1. Na₂ZnSn(100) surface (space group Cmcm): r²SCAN surface formation energy 0.32 J m⁻²
2. Fe₂NbSb (space group P4̄m2): r²SCAN+rVV10 crystallographic density D_x 8.68 g/cm^3, energy above the lowest-energy combination of other phases 73 meV atom⁻¹, crystal binding energy relative to isolated atoms 4.98 eV per atom, density of states at the Fermi level 0.26 per eV per atom
3. MgGe₂O₅ (space group P1̄), spin-restricted: r²SCAN+U enthalpy of formation -2.21 eV per atom
4. CoSnSi₂ (space group P4/mmm): r²SCAN crystallographic density D_x 5.87 g/cm^3, energy above the lowest-energy combination of other phases 355 meV atom⁻¹, crystal binding energy relative to isolated atoms 4.28 eV per atom, density of states at the Fermi level 0.41 per eV per atom
5. B2 ScPt: r²SCAN enthalpy of formation -1.30 eV per atom; vs measured: formation enthalpy -209.6 kJ/mol, or -1.086 eV/atom
6. YCu3O3 (space group P2/c): r²SCAN enthalpy of formation -1.67 eV per atom
7. Mo₇C₂ (space group Cmcm): r²SCAN mean atomic volume 13.5 A^3/atom
8. strontianite (SrCO3) (space group Pnma), (101) surface: r²SCAN valence band maximum below the vacuum level 5.53 eV
9. KMgP (space group P4/nmm): HSE06 calculated direct band gap 2.63 eV
10. YB3O6 (space group P1): r²SCAN+rVV10 net spin moment 0.00 μB/atom
11. In2Ge3Sb2 (space group Pc): HSE06+D3 net spin moment 0.00 μB/atom
12. ScTi3O6 (space group Ia-3): r²SCAN (remark: the magnetic order is undecided) net spin moment 0.30 μB/atom